1. monoclinic ordered In0.8Al0.2As [Cm, monoclinic]: PET-OMat-S (machine-learned potential) volume 28.3 A^3/atom
2. orthorhombic GaSCl [Amm2, orthorhombic]: HSE06+D3 volume 28.1 A^3/atom
3. trigonal Al3InAs2P2 [P3m1, trigonal], -1.5% uniaxial strain along [11-20]: OFR2 volume 22.6 A^3/atom
4. TaNb3As2N2 [Cm]: r2SCAN volume 14.1 A^3/atom
5. trigonal SnPb2S2Te [P-3m1, trigonal]: PBEsol volume 27.3 A^3/atom
6. trigonal ZnLiNaS2 [P3m1, trigonal]: r2SCAN volume 18.2 A^3/atom
7. cubic RuMo [Pm-3m, cubic]: mBEEF volume 14.7 A^3/atom
8. Ba3ZrTi2O9 [Pmm2], +2% biaxial strain in the (010) plane: rigid-ion Morse (force field) (remark: doubtful) volume 13.9 A^3/atom
9. hexagonal platinum monogermanide (PtGe) [P63/mmc, hexagonal]: MACE-MPA-0 (machine-learned potential) volume 17.5 A^3/atom; vs measured: PtGe (Pnma): volume = 16.08 Å³/atom (diffraction)
10. orthorhombic InB3N3P [Amm2, orthorhombic], at 2 GPa: GFN1-xTB (tight binding) volume 15.0 A^3/atom
11. orthorhombic digallium pentatelluride (Ga2Te5) [Cmc21, orthorhombic], +1.6% uniaxial strain along [100]: r2SCAN+D3(BJ) volume 32.5 A^3/atom
12. tetragonal Cu3Pt5 [P4/mmm, tetragonal]: HSEsol volume 13.6 A^3/atom
13. tetragonal In3Ru [P42/mnm, tetragonal], -1.6% uniaxial strain along [100]: r2SCAN volume 22.4 A^3/atom
14. SrAg2Se2 [C2/c]: HSE06 volume 26.3 A^3/atom
15. Zr2Cu3AgGe4 [C222]: r2SCAN volume 16.1 A^3/atom
16. triclinic C4H6O2Te2 [P-1, triclinic]: r2SCAN+rVV10 volume 12.9 A^3/atom